Computed values

With r²SCAN, we obtain for Cs2U3O8(TeO3)2 (P-1) a volume of 19.7 Å³/atom. In the lab, it shows a volume of 19.02 Å³/atom (diffraction).
With r²SCAN, we obtain for intermetallic Tm2CdIn5 (Pbam) a volume of 23.5 Å³/atom.
Calculations on TiMn2Ga5 (I4/mmm) with r²SCAN yield a volume of 14.5 Å³/atom.
Calculations on Er2Te4O11 (C2/c) with HSE yield a volume of 14.4 Å³/atom. In the lab, it shows a volume of 14.23 Å³/atom (diffraction).
With r²SCAN, we obtain for bismuth scandium oxide (Bi3ScO6) (R-3) a volume of 16.1 Å³/atom.
With r²SCAN, we obtain for silver phosphide (Ag2P3) (C2/m) a volume of 19.6 Å³/atom.
With HSEsol, we obtain for Ga2GeSe (I-42d) a volume of 23.2 Å³/atom.
Calculations on strontium gallium arsenide (SrGa2As2) (P21/c) with r2SCAN+rVV10 yield a volume of 23.9 Å³/atom.